PBEsol run on SrTiF₆ [R3̄m, No. 166] (remark: doubtful) finished: hole effective mass (harmonic mean over directions) = 2.806 m_0
HSE06 run on UCu2Si2 [P4/nmm] finished: electronic DOS in a window of about ±0.2 eV centered on the Fermi energy = 0.249 states/eV per atom, spin polarization near E_F = 24.77 %, maximum atom-resolved spin moment = 2.009 μ_B [measured: UCu2Si2 (I4/mmm): ordered moment = 2 μB (for U, neutron powder diffraction)]
PBEsol run on MnFeHfGa₂ [I4̄m2, No. 119], in the unit cell of MnFeHfSi₂ finished: ⟨d_NN⟩ = 2.381 Å, ⟨d_NN⟩ (Ga site, 5-fold coordination) = 2.285 Å
r2SCAN run on HfVMo₂N₄ [P3m1, No. 156], biaxial ε_∥ = -1%, (0001) plane (remark: doubtful: the average over energy may be far from the value at the Fermi level itself, and can even change the other way) finished: electronic DOS in a window of about ±0.2 eV centered on the Fermi energy = 0.437 states/eV per atom
r2SCAN+D3(BJ) run on ScNbF₈ [Amm2, No. 38] finished: V/N = 12 A^3/atom
GAM run on Zr₆NiSn₂ [P6̄2m, No. 189], in the unit cell of Zr₆NiGa₂ finished: electronic DOS in a window of about ±0.2 eV centered on the Fermi energy = 0.804 states/eV per atom
HSE06 run on Fe9Al2Ga [C2/c] (remark: doubtful: the cells may be in different spin or electronic states, so their differences needn't come from the stated change) finished: electronic DOS in a window of about ±0.4 eV centered on the Fermi energy = 0.356 states/eV per atom, spin polarization near E_F = -36.02 %, maximum atom-resolved spin moment = 2.939 μ_B
SevenNet-0 (machine-learned potential) run on Mg₂SnSi₂O₈ [C2/m, No. 12] finished: G_VRH = 54.12 GPa, modulus of elasticity (Hill average) = 144.8 GPa, Poisson's ratio (Voigt–Reuss–Hill average) = 0.338, polycrystalline longitudinal elastic wave velocity v_l = 7.182 km s⁻¹, speed of sound (shear waves, polycrystal) = 3.550 km s⁻¹, elastic-constant Debye temperature T_D = 542.6 K
SevenNet-0 (machine-learned potential) run on CdNiC₂O₆ [R3̄, No. 148] finished: G_VRH = 35.50 GPa, modulus of elasticity (Hill average) = 95.25 GPa, elastic stiffness coefficient c11 = 196.0 GPa, elastic stiffness coefficient c12 = 100.5 GPa, elastic stiffness coefficient c13 = 71.47 GPa, elastic stiffness coefficient c33 = 99.20 GPa
r2SCAN+D3(BJ)-ATM run on HfTiZn₄Al₆ [I4̄2m, No. 121] finished: V/N = 17 A^3/atom
TASK run on LiNaAl2Se4 [I-42m] finished: hole effective mass (harmonic mean over directions) = 1.259 m_0
HSE06+BSE run on ScGa₂YN₄ [Pmm2, No. 25] finished: reflectivity at 589 nm = 20.72 %, 589 nm refractive index = 2.671
PBEsol run on CaMoO₃ [I4/mcm, No. 140] finished: reflectivity at 589 nm = 60.47 %, 589 nm refractive index = 0.333, k (589 nm) = 1.262, 193 nm refractive index = 2.144, k (193 nm) = 0.440
optPBE-vdW run on CoPt₄Ni₃ [I4/mmm, No. 139], 3 GPa finished: electronic DOS in a window of about ±0.2 eV centered on the Fermi energy = 1.407 states/eV per atom, spin polarization near E_F = -54.10 %, maximum atom-resolved spin moment = 1.836 μ_B
PET-OMat-S (machine-learned potential) run on LuCo₂Ga₂ [I4/mmm, No. 139] finished: G_VRH = 40.85 GPa, modulus of elasticity (Hill average) = 109.7 GPa, elastic stiffness coefficient c11 = 152.0 GPa, elastic stiffness coefficient c12 = 88.18 GPa, elastic stiffness coefficient c13 = 97.65 GPa, elastic stiffness coefficient c33 = 177.3 GPa
r2SCAN run on beta-W (remark: doubtful) finished: electronic DOS in a window of about ±0.2 eV centered on the Fermi energy = 0.327 states/eV per atom
MACE-MPA-0+D3(BJ) (machine-learned potential) run on LaYO₃ [P6̄m2, No. 187], biaxial ε_∥ = -0.8%, (0001) plane finished: total energy per atom referenced to zero strain = 1.780 meV per atom, mean in-plane stress σ_∥ (positive = tensile) = -1.749 GPa
PBEsol run on Co₂Ag₃Al₃ [P4/mmm, No. 123], 5 GPa finished: electronic DOS in a window of about ±0.2 eV centered on the Fermi energy = 0.464 states/eV per atom, spin polarization near E_F = 5.47 %, maximum atom-resolved spin moment = 0.449 μ_B, MAE (positive for easy axis) = -0.002 meV per atom, uniaxial magnetocrystalline anisotropy constant K_u (positive for easy axis) = -0.026 MJ/m³, μ_orb of the most magnetic element = 0.022 μ_B
WC run on NiAs-type AlP, biaxial ε_∥ = -0.75%, (112̄0) plane finished: electronic DOS in a window of about ±0.2 eV centered on the Fermi energy = 0.152 states/eV per atom, mean carrier speed at the Fermi energy = 6.426 10⁵ m/s
PBEsol run on Au3Ni5 [I-4m2] finished: elastic stiffness coefficient c13 = 171.9 GPa, elastic stiffness coefficient c33 = 262.6 GPa, elastic stiffness coefficient c44 = 77.92 GPa, maximum atom-resolved spin moment = 0.528 μ_B, Poisson's ratio (Voigt–Reuss–Hill average) = 0.361, polycrystalline longitudinal elastic wave velocity v_l = 4.471 km s⁻¹
HSE06 run on HfTiO₄ [Pm, No. 6] finished: V/N = 10 A^3/atom
WC run on MgSiB4 [P6/mmm] finished: electronic DOS in a window of about ±0.2 eV centered on the Fermi energy = 0.156 states/eV per atom
r2SCAN+rVV10+SOC run on SrAg₂Al₂ [P4/nmm, No. 129] finished: formation energy = -0.2 eV/atom
PET-OMat-S (machine-learned potential) run on Fe₅Pd₆Ge [Immm, No. 71] finished: bulk modulus = 139 GPa